DFT results

Experimentally, MgGeO3 (C2/c) has a volume of 10.88 Å³/atom (293 K, diffraction). clinopyroxene MgGeO3 in C2/c was studied in PET-MAD-S 1.6+D3(BJ) (machine-learned potential), where its mean atomic volume equals 11 A^3/atom.
Within r2SCAN+D3(BJ), InSbTe<sub>3</sub> in No. 12 is found to have a mean atomic volume of 32 A^3/atom.
Within DFT-PBE, HoNi3Ga2 in P-62m, hexagonal is found to have a mean atomic volume of 15 A^3/atom.
In experiments on AuZr2 (I4/mmm), the volume is 20.52 Å³/atom (diffraction). Within DFT-PBE, AuZr<sub>2</sub> in No. 139 is found to have a mean atomic volume of 21 A^3/atom.
tetragonal strontium tungstate (at 6 GPa) was studied in DFT-PBEsol, where its mean atomic volume equals 13 A^3/atom.
In experiments on LiNiPO4 (Pnma), the volume is 9.81 Å³/atom (diffraction). Within PET-OMat-S (machine-learned potential), LiNiPO<sub>4</sub> (lithium nickel phosphate) in No. 148 is found to have a mean atomic volume of 11 A^3/atom.
FeGaO<sub>3</sub> (gallium ferrite) in No. 155 (at 4 GPa) was studied in CHGNet 0.3.0 (machine-learned potential), where its mean atomic volume equals 10 A^3/atom.
Within TPSS, In<sub>2</sub>GaAlN<sub>4</sub> in No. 6 is found to have a mean atomic volume of 13 A^3/atom.